DFT results

Na2In2SiS6 (Cc) / vdW-DF2 / average volume per atom 26.7 Å3/atom; vs experiment: volume 24.43 Å³/atom (293 K, diffraction)
K2AgIn3Se6 (C2/c) / AM05 / average volume per atom 30.7 Å3/atom; vs experiment: volume 29.69 Å³/atom (293 K, diffraction)
Ca12Al14O33 (I-4) / DFT-r2SCAN / average volume per atom 14.5 Å3/atom
LaCoGe3 (I4mm) / revTPSS / average volume per atom 18.1 Å3/atom; vs experiment: volume 18.67 Å³/atom (diffraction)
monoclinic copper(II) fluoride / optB88-vdW / average volume per atom 11.8 Å3/atom; vs experiment: volume 11.57 Å³/atom (diffraction)
indium vanadate (Cmcm) / MS2 / average volume per atom 13.6 Å3/atom; vs experiment: volume 13.53 Å³/atom (diffraction)
C14 Laves phase TiCr2 / MS2 / average volume per atom 13.2 Å3/atom; vs experiment: volume 14.05 Å³/atom (diffraction)
Sr2PbO4-type cadmium stannate / vdW-DF-cx / average volume per atom 12.7 Å3/atom; vs experiment: volume 12.51 Å³/atom (diffraction)
CsBiGeS4 (P21/c) / MS2 / average volume per atom 29.3 Å3/atom; vs experiment: volume 28.72 Å³/atom (153 K, diffraction)
Fe3Al2Si4 (Cmcm) / optB88-vdW / average volume per atom 12.6 Å3/atom; vs experiment: volume 12.81 Å³/atom (293 K, diffraction)
LuCd4O(BO3)3 (Cm) / DFT-r2SCAN / average volume per atom 11.7 Å3/atom; vs experiment: volume 11.77 Å³/atom (293 K, diffraction)
tetragonal CsPb2Br5 / BEEF-vdW / average volume per atom 38.0 Å3/atom